[r2SCAN meta-GGA] hexagonal NiYSi in P-6m2, No. 187: formation enthalpy = -0.8 eV/atom
[r2SCAN meta-GGA] tetragonal In2Tl2Sr in I4/mmm, No. 139: formation enthalpy = -0.3 eV/atom
[DFT (PBE)] orthorhombic FeWP in Pnma, No. 62: formation enthalpy = -0.5 eV/atom
[rev-vdW-DF2] orthorhombic Ga2AsSeBr in Cmc21, No. 36: formation enthalpy = -0.5 eV/atom
[r2SCAN+D4] trigonal Cu2IBr in P3m1, No. 156: formation enthalpy = -0.2 eV/atom
[r2SCAN+D4] orthorhombic HgLuSeBr in Cmcm, No. 63: formation enthalpy = -1.5 eV/atom
[r2SCAN+rVV10] orthorhombic AuCl in Cmme, No. 67: formation enthalpy = -0.3 eV/atom [experimental value: AuCl (I41/amd): formation enthalpy = -35 kJ/mol, or -0.18 eV/atom (298 K, thermochemical tables)]
[r2SCAN meta-GGA] BaSnBr2F2 in P4mm: formation enthalpy = -2.5 eV/atom
[r2SCAN+D4] monoclinic La2SiO4I2 in P21/c, No. 14: formation enthalpy = -3.1 eV/atom
[HSE06+D3] monoclinic Sn2Na2S3 in C2/m, No. 12: formation enthalpy = -0.8 eV/atom
[r2SCAN+rVV10] YAlN2 in P3m1: formation enthalpy = -1.5 eV/atom
[r2SCAN+rVV10] tetragonal K2SbTe3 in P4/nmm, No. 129: formation enthalpy = -0.6 eV/atom
[r2SCAN meta-GGA] TaO2 in I41/amd: formation enthalpy = -2.8 eV/atom
[r2SCAN+rVV10] NbS2ICl in P-1: formation enthalpy = -1.0 eV/atom
[r2SCAN meta-GGA] SnGeTe2 in P4/mmm: formation enthalpy = -0.1 eV/atom
[r2SCAN+rVV10] rhombohedral TiLi2TeO6 in R3, No. 146: formation enthalpy = -2.2 eV/atom
[r2SCAN meta-GGA] tetragonal Zr4CON2 in I4/mmm, No. 139: formation enthalpy = -1.9 eV/atom
[r2SCAN meta-GGA] cubic MgS2 in Pa-3, No. 205: formation enthalpy = -1.1 eV/atom
[rev-vdW-DF2] Ti2WMoS10 in Pmn21: formation enthalpy = -1.0 eV/atom
[r2SCAN meta-GGA] monoclinic Dy5S6 in C2/m, No. 12: formation enthalpy = -2.4 eV/atom
[r2SCANh] Cs2CuHCl6 in I4/mmm: formation enthalpy = -1.3 eV/atom
[r2SCAN meta-GGA] hexagonal Ga3Ca4Si5 in P-6m2, No. 187: formation enthalpy = -0.5 eV/atom
[r2SCAN+U] Li2MnO3 in Immm: formation enthalpy = -2.1 eV/atom [experimental value: Li2MnO3 (C2/m): formation enthalpy = -1230 kJ/mol (powder, quoted experimental value)]
[r2SCAN+rVV10] orthorhombic La7Ge2As5 in Cmmm, No. 65: formation enthalpy = -1.6 eV/atom